Simulation summary

When a (100)-oriented surface of O4TiV (space group I-4m2) (7.5 Å thick) is calculated with DFT-PBEsol, the WF is 4.7 eV. We ran DFT-PBE on the (010) surface of CoAgCu (space group P21/m) (6.7 Å film) and found that its WF is 4.3 eV. When a (101)-oriented surface of CuAl2-type NiZr2 (10.0 Å thick) is calculated with DFT (LDA), the WF is 3.8 eV. When a (100)-oriented surface of IrO4V (space group Cmmm) (9.4 Å thick) is calculated with RPBE, the WF is 5.6 eV. We ran DFT-PBEsol on a (100)-oriented surface of Al4CuIr (space group I422) (12.1 Å thick) and found that its WF is 4.3 eV. We ran DFT-PBEsol on a (100)-oriented surface of C2GeSi3 (space group I-4m2) (6.5 Å thick) and found that its WF is 4.6 eV. We ran vdW-DF-cx on a (001)-oriented surface of β-cobalt (15.6 Å thick) and found that its WF is 4.5 eV. Experimentally, Co (fcc, Fm-3m) has a work function of 5 eV. When an As atom occupying a Te lattice site (site 1 of 6) in a sheet of BiSb3Te6 (sublattice concentration 1/12) is calculated with DFT-PBE, the WF is 5.0 eV. We ran DFT-PBEsol on a sheet of graphite (C) (space group P63/mmc) (1 layer) (remark: doubtful) and found that its WF is 4.3 eV. As measured, C (graphene, P63/mmc) has a work function of 4.39 eV (monolayer, threshold X-PEEM). We ran DFT-PBE on a (001)-oriented surface of MnP-type palladium monosilicide (12.4 Å thick) and found that its WF is 4.6 eV. When a (11-20)-oriented surface of CHfNTi (space group R3m) (6.3 Å thick) is calculated with DFT-PBE, the WF is 3.0 eV. We ran DFT-PBE on the (11-20) surface of GaBNSb (space group P3m1) (5.2 Å film) and found that its WF is 4.5 eV.